First-principles data

When Mg3MnTe4 (P-4m2) (+2.25% biaxial strain in the (001) plane) is calculated with MACE-MPA-0 (machine-learned potential), the strain-induced change in total energy is 3.840 meV atom⁻¹ and the average in-plane stress (tensile positive) is 0.791 GPa. We ran DFT-PBEsol on a 2D form of SnGeTe2 and found that its directional harmonic mean hole mass ⟨1/m_h*⟩⁻¹ is 0.088 m0. We ran DFT (LDA) on a 2D form of TiS2 (titanium(IV) sulfide) (cell parameters taken from TiSe2) and found that its IP is 6.15 eV. When TiTaO4 (P-4m2, #115) (under 4 GPa pressure) is calculated with PET-OMat-S (machine-learned potential), the V/N is 10.2 Å³ per atom. When KLaHf2O6 (Amm2, #38) is calculated with DFT (r2SCAN) (remark: doubtful: it includes the strain energy of another functional's geometry), the E_form is -3.65 eV per atom. We ran DFT (LDA) on Al2SSe2 (P3m1, #156) (under 3 GPa pressure) and found that its computed lowest direct bandgap is 1.182 eV. We ran DFT-PBE on PbGe (I-4m2, #119) and found that its mean density of states in a window of roughly ±0.2 eV centred on E_F is 0.494 states/eV per atom. When Li4TaCo3O8 (R-3m, #166) (uniaxial strain ∥ [0001]: -4.5%) is calculated with r2SCANh, the magnetization M is 0.62 μB/atom. We ran vdW-DF-C09 on MoV3O8 (C2/m, #12) and found that its magnetization M is 0.38 μB/atom. We ran vdW-DF-cx on AlF3 (Pm-3m) (-3% biaxial strain in the (001) plane) and found that its V/N is 11.4 Å³ per atom. In the lab, unstrained AlF3 (R-3c) shows a volume of 10.92 Å³/atom (diffraction). We ran DFT-PBEsol on Cu3As (copper(I) arsenide) (Pm-3m, #221) and found that its unit cell dimension a is 3.699 angstrom, its crystallographic density D_x is 8.712 g/cm3 and its nearest-neighbor distance averaged over all atoms is 2.616 angstrom. Experimentally, Cu3As (cubic, I-43d) has a density of 8 g/cm³. We ran DFT-PBEsol on Cu2GeO2 (C2/c, #15) and found that its V/N is 12.3 Å³ per atom.